{"formula": "Mo5WN3", "sg": "P3m1", "case": "+1% (0001) biaxial strain", "xc": "PET-MAD-S 1.6 (machine-learned potential)", "volume [Å³/atom]": 12.1}
{"formula": "WTi2Zr", "sg": "P4/mmm", "xc": "r²SCAN", "density [g/cm³]": 8.482, "mean distance to the nearest neighbour [Å]": 2.797, "lattice constant a [Å]": 3.245, "lattice constant c [Å]": 6.893, "mean distance from the W site to its 8 nearest neighbours [Å]": 2.716}
{"formula": "Mo4Ti3", "sg": "I4/mmm", "case": "+1.6% (001) biaxial strain", "xc": "r²SCAN+SOC", "density of states within about 0.2 eV of the Fermi level [states/eV per atom]": 1.036}
{"formula": "Hf3Sn3C4Ge2", "sg": "Pmm2", "xc": "r²SCAN", "volume [Å³/atom]": 19.4}
{"formula": "Mn2Mo3Pt2Ni3", "sg": "P4/mmm", "case": "+1% biaxial strain in the (110) plane", "xc": "GGA-PBEsol", "lattice constant a [Å]": 2.676, "lattice constant c [Å]": 18.63, "density [g/cm³]": 12.01, "mean distance to the nearest neighbour [Å]": 2.587, "shortest distance from Mo to its first shell of neighbours [Å]": 2.608, "longest distance from Mo to its first shell of neighbours [Å]": 2.787}
{"formula": "SrO", "sg": "P63/mmc", "xc": "r²SCAN", "volume [Å³/atom]": 20.4, "experimental value": "SrO (Fm-3m): volume 14.99 Å³/atom (diffraction)"}
{"formula": "Cr2Lu2C3", "sg": "C2/m", "case": "+1.6% (100) biaxial strain", "xc": "r²SCAN", "volume [Å³/atom]": 12.9}
{"formula": "Mo4TaN4", "sg": "I4/m", "xc": "r²SCAN+SOC", "computed band gap [eV]": 0.00}
{"formula": "Ta3SBr7", "sg": "Cm", "case": "-3% uniaxial strain along [010]", "xc": "HSE06+D3(BJ)", "computed smallest direct gap [eV]": 1.666, "median energy of the optical transitions [eV]": 6.491}
{"formula": "VCu3", "sg": "P63/mmc", "xc": "r²SCAN", "remark": "not the ground state", "magnetic moment [μB/atom]": 0.63}
{"formula": "Ni2FeGe", "sg": "Fm-3m", "xc": "PBEsol+SOC", "magnetic moment [μB/atom]": 0.78}
{"formula": "Nb2Ta3V2C7", "sg": "R3m", "case": "+2.4% axial strain in the [0001] direction", "xc": "MVS", "density of states within about 0.4 eV of the Fermi level [states/eV per atom]": 0.393}